Computed values

compound & symmetry & case & experiment & method & remark & average volume per atom [Å^3/atom] \\
\hline
Y2Cu2Ga & Cmmm & - & - & DFT-PBEsol & - & 19.3 \\
tetragonal HfRh$_4$In$_2$Si & P4/mmm & -2% (001) biaxial strain & - & PET-OMat-S (machine-learned potential) & - & 15.7 \\
monoclinic LiCdI$_3$ & C2/m & - & - & rev-vdW-DF2 & - & 36.7 \\
Ne & Fm-3m & - & - & PET-OMAD-S+D3(BJ) (machine-learned potential) & - & 20.9 \\
cubic NaAg$_2$AlF$_6$ & Fm$\bar{3}$m & external pressure of 1.5 GPa & - & DFT-PBEsol & - & 12.2 \\
orthorhombic PbCuO$_2$ & Cmmm & - & - & DFT-r2SCAN & - & 13.9 \\
tetragonal MgMnSn & P4/nmm & alternating spin-up and spin-down (100) planes & - & DFT-PBEsol & - & 19.4 \\
Nb3B2 & P4/mbm & +1.2% biaxial strain in the (001) plane & - & DFT-r2SCAN & - & 12.9 \\
Na2MnSiSe4 & P-4 & - & - & DFT-r2SCAN & doubtful: it relaxed to a cell whose proportions differ from the given one's by over 8% & 26.5 \\
2H-TaS2 & P63/mmc & +1% biaxial strain in the (0001) plane & unstrained TaS2 (P63/mmc): volume = 19.18 Å³/atom (diffraction) & optB88-vdW & - & 19.9 \\
tetragonal ordered Cs$_{0.6}$Na$_{0.4}$Cl$_{0.6}$I$_{0.2}$Br$_{0.2}$ & I$\bar{4}$m2 & - & - & DFT-HSE06 & - & 42.4 \\
monoclinic ordered Al$_{0.25}$Ga$_{0.75}$P$_{0.5}$As$_{0.5}$ & Cm & external pressure of 1 GPa & - & SevenNet-0 (machine-learned potential) & - & 21.8 \\
SrO & Pm-3m & at 10 GPa & SrO (Fm-3m) at ambient pressure: volume = 17.19 Å³/atom (298 K, diffraction) & DFT-HSE06 & - & 13.8 \\
InGa3SbAs3 & P3m1 & - & - & PET-OMat-S (machine-learned potential) & - & 26.8 \\
tetragonal Ti$_5$Pt$_3$ & P$\bar{4}$m2 & - & - & DFT-PBEsol & - & 15.2 \\
V3Nb & Cmcm & - & - & PET-OMat-S (machine-learned potential) & - & 14.7 \\
tetragonal Ca$_2$Mg$_5$Si$_3$ & P4mm & - & - & WC & - & 22.3 \\
Ti8Ir3Ag & P4/mmm & - & - & DFT-PBEsol & - & 15.4 \\
tetragonal RbCuC$_2$ & P4$_2$/mmc & - & volume = 25.13 Å³/atom (diffraction) & DFT-r2SCAN & - & 25.0 \\
Mg4Hg3S6Se & R3m & - & - & DFT-PBEsol & - & 24.3 \\
langasite-type La$_3$Ga$_5$SnO$_{14}$ & - & - & volume = 13.19 Å³/atom (diffraction) & DFT-HSE06 & - & 13.3 \\
tetragonal ordered Ba$_{0.75}$Ca$_{0.25}$S & I4/mmm & - & - & SevenNet-l3i5 (machine-learned potential) & - & 31.4 \\
4H-SiC & - & initial space group P63mc & SiC (R3m): volume = 10.33 Å³/atom (diffraction) & PET-MAD-S 1.6+D3(BJ) (machine-learned potential) & - & 10.2 \\
monoclinic Pd$_2$In & C2/m & - & - & DFT-r2SCAN & - & 16.5 \\
monoclinic ordered Al$_{0.25}$Ga$_{0.75}$P$_{0.25}$Sb$_{0.625}$As$_{0.125}$ & Cm & - & - & PET-OMAD-S (machine-learned potential) & - & 25.6 \\
trigonal Co$_2$Cu$_4$Al$_9$ & P$\bar{3}$m1 & - & - & SevenNet-0 (machine-learned potential) & - & 14.4 \\
tetragonal Co$_3$CuNi$_4$ & P4/mmm & - & - & SevenNet-0 (machine-learned potential) & - & 11.2 \\
Ta3CaN & Cmcm & - & - & DFT-r2SCAN & - & 17.1 \\
tetragonal ordered Cd$_{0.8}$Zn$_{0.2}$S & I$\bar{4}$m2 & - & - & WC & - & 23.8 \\
cubic KTaO$_3$ & Pm$\bar{3}$m & -1% (110) biaxial strain & unstrained KTaO3 (Pm-3m): volume = 12.69 Å³/atom (298 K, diffraction) & DFT-PBEsol & - & 12.5 \\
HgZn5S5Se & P3m1 & - & - & PET-OMAD-S (machine-learned potential) & - & 20.7 \\
rhombohedral BaLa$_2$SnO$_6$ & R$\bar{3}$ & - & - & DFT (LDA) & - & 16.2 \\